Computed values

COS in R3m, +2% biaxial strain in the (10-10) plane by rVV10 => average volume per atom 20.8 Å³/atom
KCaTi2O6 in P4/mmm by GAM => average volume per atom 12.2 Å³/atom
beta-CsPbBr3, +2.4% biaxial strain in the (001) plane by PET-MAD-S 1.6 (machine-learned potential) => average volume per atom 42.1 Å³/atom; vs measured: unstrained CsPbBr3 (Pnma): volume 39.83 Å³/atom (diffraction)
SrMg2Cu2 in I4/mmm by PBEsol => average volume per atom 21.5 Å³/atom
BaYMn2O6 in P4/mmm by MACE-MPA-0 (machine-learned potential) => average volume per atom 12.0 Å³/atom; vs measured: BaYMn2O6 (P2): volume 11.58 Å³/atom (diffraction)
Y2Cr2Si3 in C2/m by r²SCAN => average volume per atom 19.0 Å³/atom
Ba2FeCuO4 in C2/m, at 4.5 GPa by r²SCAN => average volume per atom 16.3 Å³/atom
AlAsSSe3 in P1, +1.6% uniaxial strain along [010] by PBEsol => average volume per atom 25.5 Å³/atom
Ga4GeSb2Se in I-42m by PBEsol => average volume per atom 26.1 Å³/atom
Hg2Cd4S3Se3 in P3m1, +1.6% biaxial strain in the (0001) plane by PBEsol => average volume per atom 27.2 Å³/atom
CoPt3Ni4 in P4/mmm by EAM (force field) => average volume per atom 12.2 Å³/atom
HfZr2Ga4 in Immm by r²SCAN => average volume per atom 18.5 Å³/atom
Fe4IrPdSi2 in P-4m2 by r²SCAN => average volume per atom 12.4 Å³/atom
C10Br8N2 in P2_1/c, at 2 GPa by LDA => average volume per atom 17.2 Å³/atom
face-centered cubic Al by EAM (force field) => average volume per atom 16.4 Å³/atom; vs measured: volume 16.60 Å³/atom (diffraction)
Au4TeSeS6 in P1 by PBEsol => average volume per atom 22.8 Å³/atom